First-principles data

* TiHfCa2O6 (I4/m, no. 87): evGW0@r2SCAN theoretical E_g 5.25 eV
* IrRu7W2 (P3m1, no. 156): v2-sregTM theoretical E_g 0.00 eV
* TmIn3 (Pm-3m): DFT (LDA) theoretical E_g 0.00 eV; vs experiment: band gap 0 eV (metallic, no gap)
* AlGa5N3Sb3 (Cm, no. 8): optPBE-vdW theoretical E_g 0.00 eV